crystal, space group, system, functional, remark, result, experimental value
ordered Ga0.5Al0.5Bi, P3m1, -, WC, doubtful, electronic density of states near the Fermi level (within about 0.2 eV) 0.043 states/eV per atom, -
Ag2Pd, -, "slab model of the (001) surface, t_film ≈ 9 Å, surface ∥ parent {110}_cubic, outermost Ag → Li", LDA, -, theoretical band gap 0.0 eV, -
SrCd2Sb2, P-3m1, "(11-20) surface, 7.2 Å film", PET-OMat-S (machine-learned potential), -, surface energy 0.4 J/m^2, -
ordered Cd0.5Zn0.5S, P3m1, -, PBEsol, -, theoretical minimum direct band gap 1.283 eV, -
PtSi4TiZr2, Pm, "neutral Si vacancy defect (VSi) (next to 2 Pt, 2 Si, 2 Ti and 3 Zr), 32-atom cell, chemical potentials of the pure elements", PET-OMat-S (machine-learned potential), -, formation enthalpy 0.7 eV, -
(001)-oriented ordered Zr0.2Ti0.8N surface, Immm, film thickness 15.1 Å, r²SCAN, -, electronic density of states near the Fermi level (within about 0.2 eV) 0.422 states/eV per atom, -
(010)-oriented BiLi2S4Sc surface, C2/m, film thickness 9.4 Å, PBEsol, -, E_vac − E_CBM 3.9 eV, -
indium monotelluride, P6_3/mmc, "freestanding sheet, thickness 1 layer", HSE06@PBE, -, theoretical minimum direct band gap 2.226 eV, "InTe (P63/mmc): band gap = 2.1 eV (film, 1 layer, scanning tunnelling spectroscopy)"
S4SnZr, P2/m, -, PET-OMat-S+D3(BJ) (machine-learned potential), -, G_VRH 23.05 GPa; modulus of elasticity (Hill average) 58.04 GPa; Hill-averaged Poisson ratio 0.259, -
Ni5Cu, Cm, -, PBE, -, magnetization M 0.5 μB/atom, -
Ti3CN2, I4/mmm, "(001) surface, 19.1 Å film", PBE, -, electronic density of states near the Fermi level (within about 0.2 eV) 0.343 states/eV per atom, -
Cr2O6V, P4_2/mnm, -, r²SCAN, -, highest spin magnetic moment among all atomic sites 2.402 μB, -
InSb2S4Cl, C2/m, "sheet, 1 layer", r2SCAN+D3(BJ), -, ⟨dNN⟩ 2.538 Å; height difference Δz between the highest and lowest atoms 4.735 Å; a 3.812 Å; unit-cell parameter b 17.54 Å, -
ordered Ba0.5Sr0.5TiO3, R3m, -, HSE06, -, theoretical widest gap in the density of states around EF 3.508 eV; theoretical energy gap between occupied and unoccupied states 3.508 eV, "Ba0.5Sr0.5TiO3 (alloy, Pm-3m): band gap = 3.46 eV (film, optical absorption edge)"
InAl3NAs3, Cm, "neutral In-on-As antisite (site 1 of 2), 32-atom cell", PBEsol, doubtful, net magnetic moment of the simulation cell (spin only) 0.168 μB; highest spin magnetic moment among all atomic sites 0.026 μB, -
(010)-oriented AlB3N3P surface, Cm, film thickness 4.2 Å, PBEsol, -, ionization potential 5.3 eV, -
ordered BiSbS1.5Te1.5, Cm, -, PBE+D3(BJ), -, volumetric mass density 6.698 g/cm³; ⟨dNN⟩ 2.859 Å; mean separation ⟨d⟩ between tellurium and its 3 closest neighbors 3.084 Å, -
(110)-oriented AlMn2Ta surface, Fm-3m, film thickness 8.4 Å, PBEsol, -, magnetization M 0.7 μB/atom, -
(110)-oriented InMnNi2 surface, Fm-3m, film thickness 4.3 Å, LDA, -, surface energy 2.0 J/m^2, -
GeN4Si2, Imma, -, HSE06, -, theoretical widest gap in the density of states around EF 3.114 eV; theoretical energy gap between occupied and unoccupied states 3.114 eV, -
(010)-oriented Ba3Cd2Sb4 surface, C2/m, film thickness 4.9 Å, HSE03, -, E_vac − E_CBM 2.6 eV, -
TaNb3Sb4, Pmm2, "neutral Ta vacancy, 32-atom cell, from the pure elements", PBE, -, formation enthalpy 1.0 eV, -
FeMo, Pm-3m, -, rSCAN, -, electronic density of states near the Fermi level (within about 0.4 eV) 0.768 states/eV per atom; spin polarisation of the electronic states near the Fermi level 26.76 %; highest spin magnetic moment among all atomic sites 2.543 μB, -
TiAl, P-6m2, "neutral Ti vacancy, 36-atom cell, Al-rich", revTPSS, doubtful: it includes the strain energy of another functional's geometry, formation enthalpy 2.1 eV, -
ordered Hf0.75Ti0.25O2, I-42m, "neutral O vacancy defect (VO) (3-fold site), 24-atom cell, chemical potentials of the pure elements", r²SCAN, doubtful: it includes the strain energy of another functional's geometry, formation enthalpy 6.4 eV, -
CoNiSi4, R-3m, "(11-20) surface, 5.7 Å film", PBEsol, -, vacuum work function 4.9 eV, -
CrO2Sr, P4/mmm, "Sb incorporated on the Cr sublattice (SbCr), 1 out of 8", PBE+U, -, net magnetic moment of the simulation cell (spin only) 3 μB; highest spin magnetic moment among all atomic sites 3.438 μB, -
GeMoSi5W2, C2, -, LDA, -, cell volume per atom 13 Å³ per atom, -
NbMo3Se8, Pmm2, -, GFN1-xTB (tight binding), doubtful: it relaxed to a cell whose proportions differ from the given one's by over 8%, theoretical band gap 0.0 eV, -
PtPdSi2, Pmn21, -, MACE-MPA-0 (machine-learned potential), -, lowest zone-centre optic mode frequency (negative when imaginary) 47.46 cm-1, -
CdHg4S5, R3m, "(11-20) surface, 8.3 Å film", Stillinger-Weber (force field), -, surface energy 0.7 J/m^2, -
Be3O4Zn, Amm2, "Cl incorporated on the O sublattice (ClO) (next to 4 Be), 1 out of 16", PBE, -, a 2.844 Å; unit-cell parameter b 6.848 Å; c-axis length 7.555 Å; average distance from the dopant site to its 4 nearest neighbors 2.192 Å; relative variation of the volume per atom 6.390 %, -